Calculated properties

DFT (r2SCAN) gives orthorhombic Ca3ZnAl4O10 (calcium zinc aluminum oxide) (space group Pca21) a volume of 13 Å3/atom.

DFT (r2SCAN) gives monoclinic NaNbO8P2 (space group P21/c) a net spin moment of 0.0 μB per atom.

DFT (r2SCAN) gives tetragonal AgCuGeTe4Zn (space group I-4) (temperature: 300) a lattice thermal conductivity along the c axis at 300 K (BTE, r2SCAN) of 3.51 W/m·K.

DFT (r2SCAN) gives the (0001) surface of GeSiTe3 (space group P-31m) a work function Φ of 5.1 eV.

r2SCAN+rVV10 gives the (111) facet of tetragonal TlBi2Te (thallium bismuth telluride) (space group P4/mmm) an E_surf of 0.4 J m⁻².

Boltzmann equation in the hybrid HSE06 predicts that orthorhombic BaCuFO4P (space group P212121) (temperature: 300) (remark: without scattering by spins) has a HSE06-BTE ⟨κl⟩ at 300 K of 1.31 W/m·K, a HSE06 Boltzmann-transport lattice thermal conductivity κl along the poorest-conducting direction at 300 K of 1.11 W/m·K and a max/min LTC anisotropy at 300 K (DFT-HSE06 + BTE) of 1.29.

DFT (r2SCAN) predicts that Zr8O3N2 (space group C2/m) has an α²F-weighted log-average phonon energy from r2SCAN of 23.2 meV and a r2SCAN-calculated λ × mean-squared phonon energy of 287 meV².

Boltzmann equation in r2SCAN+rVV10, with Sc's mass set to 127.6 predicts that monoclinic GeSc4Te4 (space group C2/m) (temperature: 300, mass of: Sc, mass: 127.6) has a mean fractional linewidth ⟨Γ/ω⟩ at T = 300 K from the phonon BTE (r2SCAN, one element assigned a different mass) of 0.82 %, a wave-like tunneling fraction of the lattice thermal conductivity at 300 K from the Boltzmann transport equation in r2SCAN with the mass of one element altered of 2.19 %, a r2SCAN BTE 4ph share of heat-carrying phonon scattering at T = 300 K with mass substitution on one element of 5.8 % and a κ-weighted median phonon MFP at 300 K with mass substitution on one element (Boltzmann transport, r2SCAN meta-GGA) of 43.1 nm.

DFT (r2SCAN) gives orthorhombic intermetallic LaZn2 (space group Imma) a mass per unit volume of 6.75 g/cm3, an energy above the convex hull of competing phases of -47 meV per atom, an atomization energy per atom of 2.69 eV/atom and a density of states at the Fermi energy of 0.87 per eV per atom.

r2SCAN+rVV10 predicts that AcSb (space group Fm-3m) has a ΔHf of -1.5 eV/atom.

DFT (r2SCAN) gives monoclinic Ho5S7 (holmium sulfide) (space group C2/m) (remark: 4f moments left out) a net spin moment of 0.0 μB per atom.

r2SCAN+rVV10 gives rhombohedral SbSiTe3 (space group R-3) a minimum optical vibrational frequency of 40 cm^-1 and a highest Γ-point phonon frequency including LO–TO splitting of 497 cm^-1.

hybrid DFT (HSE06) predicts that Al2Te3 (space group Cc) has an a-axis lattice thermal conductivity at 300 K (BTE, HSE06) of 2.62 W/m·K, a HSE06 phonon thermal conductivity in the b direction at 300 K from Boltzmann transport theory of 2.33 W/m·K, a lattice thermal conductivity along the c axis at 300 K (BTE, HSE06) of 3.67 W/m·K, a phonon mean free path at 50% cumulative lattice thermal conductivity at 300 K (BTE, HSE06) of 65.9 nm, an average lattice thermal conductivity without isotope scattering at 300 K from the Boltzmann transport equation using HSE06 of 2.89 W/m·K and a fraction of the scattering of heat-carrying phonons arising from four-phonon (4ph) processes in an HSE06 Boltzmann transport calculation at 300 K of 13.7 %.

phonons at Γ and the response to a field (r2SCAN+rVV10) predicts that tetragonal As4CdIn2Si (space group I-42m) has a relative permittivity εr (static, AMSET input) of 14.7 and a polar phonon effective energy ħω_eff of 26 meV.

DFT (r2SCAN) predicts that rutile-type F2Pd (space group P42/mnm) has a shear elastic modulus of 19 GPa and a modulus of elasticity of 54 GPa.

MPB, on r2SCAN with the gap of HSE06 predicts that orthorhombic BaY2Te4 (barium yttrium telluride) (space group Pnma) (remark: the shortest wavelength that was tried) has a lower wavelength bound of a waveguide's anomalous-dispersion regime of 938 nm.

r2SCAN+U+rVV10 predicts that orthorhombic MnMoO6Te (space group P21212) has a bulk modulus K of 67 GPa.

AMSET (on r2SCAN's bands) predicts that antiperovskite Ca3NSb has an electron mobility (μe) in the PD of 100.6 cm2/V·s and a hole mobility in the photodiode of 149.9 cm2/V·s.

Boltzmann equation in PET-MAD, on a structure that the potential relaxed and DFT didn't gives orthorhombic Sc2S3 (scandium sulfide) (space group Fddd) (temperature: 300) a mean phonon thermal conductivity κph at 300 K from the Peierls-Boltzmann equation with a learned interatomic potential of 5.51 W/m·K, a lattice contribution to the thermal conductivity at 300 K, maximum over all directions (Boltzmann transport, machine-learnt potential) of 5.86 W/m·K, a lattice contribution to the thermal conductivity at 300 K, minimized over direction (Boltzmann equation, ML interatomic potential) of 4.93 W/m·K, a max/min LTC anisotropy at 300 K (MLIP-BTE) of 1.19, an isotropic average of κl at 300 K in the absence of isotopic disorder (MLFF-based Boltzmann transport calculation) of 5.53 W/m·K and a mean ratio of phonon linewidth to phonon frequency at 300 K from the Boltzmann equation with MLIP force constants of 1.10 %.

DFT (r2SCAN) gives Y4Pd3Ga (space group Pmm2) a mass per unit volume of 6.80 g/cm3, an energy above the convex hull of competing phases of 21 meV per atom, an atomization energy per atom of 4.82 eV/atom and a density of states at the Fermi energy of 0.63 per eV per atom.

Boltzmann equation in r2SCAN gives hexagonal Hf2InN (hafnium indium nitride) (space group P63/mmc) (remark: without scattering by electrons; metallic, and in good metals electrons carry most of the heat; the lattice part leaves out scattering by electrons, so may be too high) a Wiedemann–Franz estimate of the electron thermal conductivity in r2SCAN at 300 K of 31.00 W/m·K, a max-to-min anisotropy ratio of the phonon thermal conductivity at 300 K from r²SCAN BTE calculations of 1.87, a worst-direction phonon thermal conductivity kph at 300 K (Boltzmann transport, r2SCAN) of 11.62 W/m·K and an average lattice thermal conductivity at 300 K (r2SCAN) of 18.4 W/m·K.

r2SCAN+rVV10 gives L21 Co2MnSn a net spin moment of 1.3 μB per atom. In the lab, it shows a saturation moment per atom of 1.27 μB (saturation magnetisation).

HSEsol gives hexagonal TeZn (space group P63mc) a static εr of 10. When TeZn (cubic, F-43m) is measured, the static permittivity is 10.4 (300 K).

DFT (r2SCAN) predicts that Ba3La4O9 (space group R3) has a maximum thickness-extensional electromechanical coupling k_t² of 1.9 %, a largest d33 over all crystal orientations of 8.0 pC/N, an e33,max of 0.97 C/m2, a largest transverse piezoelectric stress coefficient e31,f of a film clamped in plane of 0.42 C/m2, a highest longitudinal piezoelectric g constant of 25.0 mV m/N and a (e31,f²/ε)_max of 0.6 GPa.